Simulation summary

Within r2SCAN, Ca<sub>2</sub>BaF<sub>6</sub> (space group C2/m) is found to have a calculated minimum direct energy gap of 7.05 eV. AuYBaTe<sub>3</sub> (space group Cmcm) was studied in HSE06, where its calculated minimum direct energy gap equals 1.49 eV, its calculated band gap with SOC equals 0.97 eV and its calculated lowest direct bandgap including spin-orbit interaction equals 1.28 eV. CaMo<sub>2</sub>O<sub>9</sub>P<sub>2</sub> (space group Pnma) was studied in HSE06, where its calculated minimum direct energy gap equals 2.85 eV. Within HSE06, C<sub>4</sub>H<sub>4</sub>MnN<sub>8</sub>O<sub>2</sub> (space group P2<sub>1</sub>/c) is found to have a calculated minimum direct energy gap of 2.13 eV. As measured, SrGeO3 (C2/c) has a band gap of 5.2 eV (optical transmission). As measured, SrGeO3 (cubic perovskite, Pm-3m) has a smallest direct gap of 3.5 eV. pseudowollastonite-type strontium metagermanate was studied in GW (G0W0@r2SCAN), where its calculated minimum direct energy gap equals 6.49 eV, its Z<sub>VBM</sub> equals 0.78, its Z<sub>CBM</sub> equals 0.85, its calculated band gap with SOC equals 6.43 eV and its calculated lowest direct bandgap including spin-orbit interaction equals 6.49 eV. Within HSE06, BaW(PO4)2 (space group C2/m) is found to have a calculated minimum direct energy gap of 1.78 eV. Within HSE06, PbAgLiBr<sub>4</sub> (space group Imma) is found to have a calculated minimum direct energy gap of 3.91 eV, a calculated band gap with SOC of 3.32 eV and a calculated lowest direct bandgap including spin-orbit interaction of 3.45 eV. Within HSE06, CoGa2TiO6 (space group R3) is found to have a calculated minimum direct energy gap of 3.80 eV. VKCl<sub>4</sub> (space group I4<sub>1</sub>/amd) was studied in HSE06, where its calculated minimum direct energy gap equals 3.43 eV. Within HSE06, BiSr<sub>4</sub>PO (space group I4mm) is found to have a calculated minimum direct energy gap of 1.71 eV, a calculated band gap with SOC of 1.21 eV and a calculated lowest direct bandgap including spin-orbit interaction of 1.24 eV. LaOsO5 (space group C2/c) was studied in HSE06, where its calculated minimum direct energy gap equals 1.86 eV. Ag<sub>2</sub>CaSe<sub>2</sub> (space group P-3m1) was studied in HSE06, where its calculated minimum direct energy gap equals 1.49 eV and its calculated band gap with SOC equals 1.40 eV. Ca<sub>2</sub>Se<sub>3</sub>O<sub>8</sub> (space group P-1) was studied in HSE06, where its calculated minimum direct energy gap equals 4.98 eV and its calculated band gap with SOC equals 4.92 eV. VTlCs<sub>2</sub>F<sub>6</sub> (space group R-3m) was studied in HSE06, where its calculated minimum direct energy gap equals 3.71 eV and its calculated band gap with SOC equals 3.66 eV. monoclinic Al(SO<sub>4</sub>)(OH) (space group C2/c) was studied in HSE06, where its calculated minimum direct energy gap equals 8.24 eV and its calculated band gap with SOC equals 8.11 eV. Within HSE06, NbK<sub>5</sub>O<sub>4</sub>Cl<sub>2</sub> (space group Amm2) is found to have a calculated minimum direct energy gap of 5.39 eV and a calculated band gap with SOC of 5.35 eV. Within HSE06, PuTlKBr<sub>6</sub> (space group P-31c) is found to have a calculated minimum direct energy gap of 1.62 eV. Within HSE06, AgNa<sub>5</sub>O<sub>4</sub> (space group C2/m) is found to have a calculated minimum direct energy gap of 2.84 eV and a calculated band gap with SOC of 2.78 eV. Within HSE06, PaCuKTe<sub>3</sub> (space group Cmcm) is found to have a calculated minimum direct energy gap of 1.84 eV. SnFr<sub>6</sub>Cl<sub>8</sub> (space group R-3) was studied in HSE06, where its calculated minimum direct energy gap equals 4.58 eV, its calculated band gap with SOC equals 4.52 eV and its calculated lowest direct bandgap including spin-orbit interaction equals 4.52 eV. Within HSE06, La<sub>5</sub>Si<sub>2</sub>BO<sub>13</sub> (space group Pm) is found to have a calculated minimum direct energy gap of 6.13 eV and a calculated band gap with SOC of 6.13 eV. Within HSE06, UBa<sub>3</sub>TlS<sub>6</sub> (space group R-3c) is found to have a calculated minimum direct energy gap of 2.14 eV. Within HSE06, LiHgSCl (space group R3m) is found to have a calculated minimum direct energy gap of 1.46 eV, a calculated band gap with SOC of 1.45 eV and a calculated lowest direct bandgap including spin-orbit interaction of 1.45 eV. Ca2Sb (space group I4/mmm) was studied in GW (G0W0@HSE06), where its calculated minimum direct energy gap equals 0.96 eV, its Z<sub>VBM</sub> equals 0.74 and its Z<sub>CBM</sub> equals 0.74. Within r2SCAN+rVV10, LiH4IO6·H2O (space group P-1) is found to have a calculated minimum direct energy gap of 3.39 eV and a calculated band gap with SOC of 3.39 eV. Within HSE06, CaZrAs<sub>2</sub>O<sub>8</sub> (space group I-4m2) is found to have a calculated minimum direct energy gap of 5.74 eV and a calculated band gap with SOC of 5.74 eV. Within HSE06, PbCdKRb (space group Ama2) is found to have a calculated minimum direct energy gap of 0.60 eV, a calculated band gap with SOC of 0.38 eV and a calculated lowest direct bandgap including spin-orbit interaction of 0.67 eV. Within HSE06, TbDyAg2S4 (space group Cmm2) (remark: 4f levels left out) is found to have a calculated minimum direct energy gap of 2.22 eV. PbTlI<sub>2</sub>Cl (space group Cmcm) was studied in HSE06, where its calculated minimum direct energy gap equals 3.21 eV, its calculated band gap with SOC equals 2.25 eV and its calculated lowest direct bandgap including spin-orbit interaction equals 2.25 eV. Within HSE06, Ba<sub>6</sub>P<sub>3</sub>Br<sub>2</sub>Cl (space group P-3m1) is found to have a calculated minimum direct energy gap of 1.86 eV and a calculated band gap with SOC of 1.84 eV. TlFeAs<sub>2</sub>O<sub>8</sub> (space group I-4m2) was studied in HSE06, where its calculated minimum direct energy gap equals 3.44 eV and its calculated band gap with SOC equals 3.44 eV. Within HSE06, SnCrInCl<sub>6</sub> (space group P312) is found to have a calculated minimum direct energy gap of 2.15 eV and a calculated band gap with SOC of 2.08 eV.